Computed values

DFT (PBE) predicts that Mg5Ni3Sb in C222 has a net moment of 0.00 μB per atom.

r2SCAN+U predicts that Li4CoFe3O8 in C2 has a density of 3.46 g/cm³ and an energy above competing phases of 60 meV/atom.

Experimentally, Cs3BiCl6 (C2/c) has a volume of 36.04 Å³/atom (diffraction). r2SCAN+rVV10 predicts that Cs3BiCl6 in P21/c has a volume of 37.9 Å³ per atom.

hybrid DFT (HSE06) gives CsLaMgF6 in F-43m a net moment of 0.00 μB per atom.

r2SCAN+U gives monoclinic Mn9O10 in C2/m, #12 a largest atomic moment of 4.22 μB, a magnetisation of 0.27 T, a size of the spin polarisation at Fermi level of 46 % and a lead of parallel spins over the best other order of -37 meV per magnetic atom.

DFT (r2SCAN) predicts that hexagonal NbVSi4 in P6422, #181 has a net moment of 0.00 μB per atom.

hybrid DFT (HSE06) gives orthorhombic Rb2Pt3S4 in Fmmm, #69 a theoretical band gap of 2.48 eV.

r2SCAN+U gives Nd3FeO6 in Cmc21 (remark: 4f moments left out) a net moment of 0.50 μB per atom.

G₀W₀@r2SCAN, before the exciton predicts that BaSe in Cmcm has a theoretical band gap by G0W0, before the exciton of 3.17 eV.

r2SCAN+rVV10 predicts that SrMn2Sb2 in I4/mmm has a volume of 26.0 Å³ per atom.

DFT (r2SCAN) gives trigonal Ca2TiF6 in P-3m1, #164 a density of 3.52 g/cm³ and a cohesive energy of 5.46 eV/atom.

As measured, LiGaO2 (phase not stated) has a density of 4187 kg/m³ (single crystal, orthorhombic 2mm). r2SCAN+U+rVV10 predicts that α-lithium metagallate (spin polarization neglected) has a density of 5.18 g/cm³.

hybrid DFT (HSE06) gives rhombohedral CsCuF6 in R-3, #148 a theoretical least direct gap of 2.93 eV.

GW (G₀W₀@r2SCAN) predicts that cubic RbBF4 (rubidium fluoroborate) in F-43m, #216 (start: r²SCAN) has a theoretical band gap of 12.45 eV.

As measured, RbI (Fm-3m) has a volume of 49.21 Å³/atom (diffraction). DFT (PBE) predicts that rock-salt rubidium iodide in Fm-3m, #225 has a volume of 52.5 Å³ per atom.

DFT (r2SCAN) gives orthorhombic LiPtCrO4 in Imma, #74 a net moment of 0.00 μB per atom.

DFT (r2SCAN) gives hexagonal Ni6Ge2Si in P-62m, #189 a shear modulus of 54.9 GPa and a Young's modulus of 150 GPa.

r2SCANh gives Lu2MgTiO6 in Cm a volume of 12.1 Å³ per atom.

DFT (r2SCAN) gives hexagonal Ca2YbBe3Si3 in P-6m2, #187 a largest atomic moment of 0.31 μB, a magnetisation of 0.00 T and a size of the spin polarisation at Fermi level of 70 %.

DFT (r2SCAN) gives C15 YFe2 in Fd-3m, #227 a volume of 16.6 Å³ per atom.

DFT (r2SCAN) gives Hf2Ta2Sn in R-3m a volume of 20.1 Å³ per atom.

hybrid DFT (HSE06) predicts that rhombohedral CuScTi2S6 in R-3, #148 has a theoretical band gap of 1.06 eV.

r2SCAN+rVV10 predicts that orthorhombic Ba2AsF in Fdd2, #43 has a density of 4.81 g/cm³ and a cohesive energy of 4.38 eV/atom.

a learned potential, harmonic, on a structure that the potential relaxed and DFT didn't predicts that monoclinic NaNbV2O8 in C2/m, #12 has a lowest optical phonon at Γ (negative if imaginary) by a learned potential of 105 cm⁻¹, a highest phonon at Γ without the LO shift by a learned potential of 1019 cm⁻¹, a lowest phonon among the waves that double the cell (negative if imaginary) by a learned potential of 36 cm⁻¹, a most imaginary phonon (negative, or 0 if there is none) by a learned potential of 0 cm⁻¹, a top of the phonon spectrum by a learned potential of 1047 cm⁻¹ and a mean phonon frequency by a learned potential of 378 cm⁻¹.